Formula; Space group; Case; experimental value; Functional; Calculated band gap [eV]
SnSSe; C2/m; -; SnSSe (alloy, P-3m1): band gap 1.59 eV (nanostructure, diffuse reflectance); RPBE+D3; 0.8
platinum(IV) fluoride; Fdd2; -; -; HSE06@PBE; 3.2
ZnSn3O4; I4mm; sheet, 2 layers; -; B3LYP; 2.8
AuPdSn₂(112̄0); P3̄m1; film thickness 6.3 Å; -; PBEsol; 0.0